DFT results

Crystal & Symmetry & Case & Functional & Calculated smallest direct gap [eV] & measured \\
\hline
cubic strontium titanate & Pm-3m & - & PBEsol+U & 2.471 & smallest direct gap = 3.77 eV (cubic perovskite, single crystal, 300 K, spectroscopic ellipsometry) \\
HgTaSeS2 & - & freestanding sheet & LAK & 2.131 & - \\